PbGe3 in I-42d (on the lattice of SnGe3) was studied in PET-OMAD-S (machine-learned potential) (remark: without LO-TO splitting), where its highest zone-center phonon frequency equals 278 cm-1. Ga4SnBi2Se in I-42m was studied in SevenNet-l3i5+D3(BJ) (machine-learned potential) (remark: without LO-TO splitting), where its highest zone-center phonon frequency equals 203 cm-1. Within r2SCAN meta-GGA, Al4As3Sb in R3m (remark: without LO-TO splitting) is found to have a highest zone-center phonon frequency of 382 cm-1. Ga2Te3 in P21/m was studied in DFT (PBEsol) (remark: without LO-TO splitting), where its highest zone-center phonon frequency equals 234 cm-1. K2TlTaSe4 in I-42m was studied in r2SCAN meta-GGA (remark: without LO-TO splitting), where its highest zone-center phonon frequency equals 271 cm-1. InScAl3N5 in R3m (+1.2% uniaxial strain along [0001]) was studied in r2SCAN meta-GGA (remark: without LO-TO splitting), where its highest zone-center phonon frequency equals 817 cm-1. Within Stillinger-Weber (force field), Cd4SSe2Te in R3m (remark: without LO-TO splitting) is found to have a highest zone-center phonon frequency of 352 cm-1. Within HSE06 hybrid DFT, HfRuRhGa in F-43m (biaxially strained by +4.5% in the (001) plane) (remark: without LO-TO splitting) is found to have a highest zone-center phonon frequency of 226 cm-1. Within r2SCAN meta-GGA, Sr2Ca2Mg2AsP3 in Cm (+1.5% shear, axes [001] and [010]) (remark: without LO-TO splitting) is found to have a highest zone-center phonon frequency of 344 cm-1. Within DFT (PBEsol), two-layer pseudowollastonite (CaSiO3) in C2/c (uniaxial [001] strain of +2.4%, laterally clamped) (remark: without LO-TO splitting) is found to have a highest zone-center phonon frequency of 1124 cm-1. V8Rh in I4/mmm was studied in PET-OMat-S (machine-learned potential) (remark: without LO-TO splitting), where its highest zone-center phonon frequency equals 314 cm-1. Within DFT (PBEsol), YSc3S8 in P1 (remark: without LO-TO splitting) is found to have a highest zone-center phonon frequency of 509 cm-1. Within DFT-LDA, CdO in P6_3mc (remark: without LO-TO splitting) is found to have a highest zone-center phonon frequency of 472 cm-1. In experiments on CdO (rocksalt, Fm-3m), the highest zone-centre phonon is 262 cm⁻¹ (infrared measurements). Cd3HgS2Se2 in P3m1 was studied in Stillinger-Weber (force field) (remark: without LO-TO splitting), where its highest zone-center phonon frequency equals 369 cm-1. TaNb5 in Cmmm (at the lattice parameters of TaMo5) was studied in PET-OMat-S (machine-learned potential) (remark: without LO-TO splitting), where its highest zone-center phonon frequency equals 250 cm-1. Within vdW-DF3-opt2, In2NP in P3m1 (biaxially strained by +1.5% in the (0001) plane) (remark: without LO-TO splitting) is found to have a highest zone-center phonon frequency of 509 cm-1.